Calculations on SnGeSeTe (R3m) with PBE yield a formation energy of -0.26 eV/atom. Calculations on ScZr2C3 (I4/mmm) (+4.5% biaxial strain in the (110) plane) with BLYP yield a computed band gap of 0.00 eV. Measurements on CdS (F-43m) find a highest zone-centre phonon of 246 cm⁻¹ (film, 4.1 nm, 100 K, in situ resonant Raman). Calculations on hexagonal CdS (cadmium sulphide) (P6$_3$mc) (using the CdSe cell parameters) with PBEsol (remark: without LO-TO splitting) yield a highest zone-center phonon frequency of 246 cm-1. In the lab, Ru (P63/mmc) shows a shear modulus of 172 GPa. In the lab, Ru (hcp, P63/mmc) shows a Young's modulus of 422 GPa. With PBE, we obtain for fcc ruthenium metal a density of states within about 0.2 eV of the Fermi level of 1.111 states/eV per atom, a mean Fermi velocity of 6.655 10⁵ m/s, a shear modulus (Hill average) of 183.0 GPa, a Young's modulus (Hill average) of 458.1 GPa, an elastic constant C11 of 468.8 GPa and an elastic constant C12 of 226.9 GPa. In the lab, H1 Ni1 O2 (phase not stated) shows an optical gap of 1.75 eV (approximate, n-type, charged electrode material, optical absorption). Calculations on orthorhombic H1 Ni1 O2 (Cmcm) with LDA yield a computed band gap of 0.00 eV. With optB88-vdW, we obtain for cubic Ga1 Li2 Pt1 (F$\bar{4}$3m) (under biaxial strain of +3% in the (110) plane, other dimensions fixed) a density of states within about 0.2 eV of the Fermi level of 0.354 states/eV per atom and a mean Fermi velocity of 8.262 10⁵ m/s. With LDA, we obtain for tetragonal Cu1 Pt1 Ti2 (P4mm) a volume of 14.3 Å³/atom. With r2SCAN, we obtain for Mg3Cd2Zn3S8 (Cmm2) a hole mass (harmonic mean over directions) of 0.561 m_e. With r2SCAN, we obtain for cubic Laves phase lanthanum dialuminide (1.5 GPa) a volume of 21.9 Å³/atom. Calculations on IrCuAl3 (P3m1) (-1.2% biaxial strain in the (10-10) plane) with PBE yield a volume of 15.4 Å³/atom. With MACE-MPA-0+D3(BJ) (machine-learned potential), we obtain for trigonal ordered Hf$_{0.5}$Zr$_{0.5}$S$_{1.5}$Se$_{0.5}$ (P3m1) (+1.2% biaxial strain parallel to (0001)) an energy relative to the unstrained cell of 3.153 meV/atom and a mean in-plane stress, positive in tension of 1.823 GPa. With PBEsol, we obtain for Li2CuCl3 (P-3m1) (at 6 GPa) a change in volume of -9.652 %. Calculations on monoclinic Cu1 O2 Sn1 (Pm) with LDA (remark: doubtful: it includes the strain energy of another functional's geometry) yield a formation energy of -0.99 eV/atom. With PBEsol, we obtain for tetragonal Na1 P1 Pd1 Se4 (I4/mcm) (-0.5% biaxial strain parallel to (100)) a hole mass (harmonic mean over directions) of 1.039 m_e, an energy relative to the unstrained cell of 0.333 meV/atom and a mean in-plane stress, positive in tension of -0.329 GPa. With PET-OMat-S (machine-learned potential), we obtain for cubic Ge1 Ni2 Ru1 (Fm$\bar{3}$m) an elastic constant C11 of 136.9 GPa, an elastic constant C12 of 231.9 GPa and an elastic constant C44 of 35.92 GPa. With rev-vdW-DF2, we obtain for WMoO6 (P21/m) (+1.5% biaxial strain in the (001) plane) a longest distance from O to its first shell of neighbours of 2.099 Å and a strain normal to the (001) plane of -2.197 %. Calculations on trigonal Al3 N1 P2 (P3m1) with PET-OMat-S (machine-learned potential) (remark: without LO-TO splitting) yield a highest zone-center phonon frequency of 657 cm-1. With Tersoff (force field), we obtain for rhombohedral ordered Ge$_{0.125}$Si$_{0.875}$ (R3) ([1$\bar{1}$00]–[0001] shear strain: +3.38%) an energy relative to the unstrained cell of 2.639 meV/atom and a shear stress of 1.339 GPa. Calculations on orthorhombic Co1 Cu1 Li1 O2 (Pnma) with r2SCAN yield a largest spin moment on one atom of 2.570 μB. With PBE+D3(BJ), we obtain for Sn5S3Se7 (Cm) a formation energy of -0.42 eV/atom. With PBEsol, we obtain for hexagonal Mg1 O3 Zn2 (P6$_3$mc) (under uniaxial strain of +1.6% in the [1$\bar{1}$00] direction) an energy relative to the unstrained cell of 1.087 meV/atom and a uniaxial stress, positive in tension of 1.949 GPa. Calculations on monoclinic Al4 Ga1 In1 N6 (Cm) (under uniaxial strain of -0.75% in the [010] direction) with PBEsol (remark: doubtful) yield a hole mass (harmonic mean over directions) of 0.828 m_e. With PBE+U, we obtain for cubic Gd1 Ru1 Si3 (Pm$\bar{3}$m) a lattice constant a of 6.282 Å. Calculations on trigonal Al1 B3 N4 (P3m1) (under biaxial strain of +2% in the (11$\bar{2}$0) plane, other dimensions fixed) with GFN1-xTB (tight binding) yield a mean electron effective mass of 1.57 m_e.